Calculated properties

In2AlGa3N6 (10-10) surface in P31m, #157, 14.8 Å thick layer by RPBE (remark: doubtful: it includes the strain energy of another functional's geometry) => surface energy 1.32 J/m2
ZnCdC2O6 in R-3 by mBJ => hole mass (harmonic mean over directions) 1.984 m_e
rutile TiO2 in P42/mnm, #136 by PBEsol => lattice constant a 4.594 Å, lattice constant c 2.940 Å, density 4.274 g/cm³, mean distance to the nearest neighbour 1.943 Å, shortest distance between two atoms 1.943 Å; vs expt.: a = 4.594 Å (rutile), density = 4.3 g/cm³ (rutile, specific gravity)
β-GaN (110) surface, 9.7 Å thick layer by WC => ionization energy 5.85 eV; vs expt.: GaN (P63mc): ionisation energy = 7.5 eV (p-type; sum of electron affinity and band gap)